Simulation summary

DFT-HSE06 run on Li3TaO4 in P2/c, no. 13, P substituting for O (P_O) (5-fold site), substituted fraction x = 1/16 (remark: doubtful: the moment doesn't fit the electron count, so bands are partly filled on this k-mesh) finished: calculated largest gap near E_F = 2.152 eV, calculated HOMO-LUMO gap = 0.000 eV, net spin magnetisation per cell = 0.500 μB, largest single-site spin moment (m_max) = 0.171 μB [measured: undoped Li3TaO4 (alloy, Fm-3m): band gap 4.65 eV]
DFT-HSE06 run on Mn2In3 in P4/m (remark: not the ground state) finished: calculated bandgap energy = 0.00 eV
PET-MAD-S 1.6 (machine-learned potential) run on GeTe in P4/m, (001) surface, 9.9 Å film finished: E_surf = 0.40 J/m^2
DFT-r2SCAN run on Hf3Co2NiSi3 in P3m1, no. 156, (11-20)-oriented surface, thickness t = 5.9 Å finished: work function = 4.14 eV
HSE12 run on Sc2VO5 in I-4, no. 82 (remark: doubtful) finished: calculated largest gap near E_F = 2.368 eV
DFT-PBEsol run on Ta2Fe3Ga in P63/mmc, no. 194 finished: elastic stiffness constant C13 = 138.6 GPa, elastic stiffness constant C33 = 395.2 GPa, elastic stiffness constant C44 = 86.64 GPa, largest single-site spin moment (m_max) = 1.543 μB, ν_VRH = 0.287, polycrystalline longitudinal sound velocity = 5.515 km s⁻¹
DFT-HSE06 run on CrSbS3 in Pnma, no. 62 finished: lattice parameter a = 8.874 Å, lattice parameter b = 3.633 Å, unit cell dimension c = 12.97 Å, ρ = 4.289 g/cm3, mean nearest-neighbour (NN) spacing = 2.434 Å, minimum nearest-neighbour distance = 2.374 Å [measured: a = 8.665, b = 3.619, c = 12.872 Å (diffraction, on the paper's own axes)]
EAM (force field) run on NiPt2AgCu4 in Pmm2, no. 25 finished: atomic volume = 12.7 Å^3/atom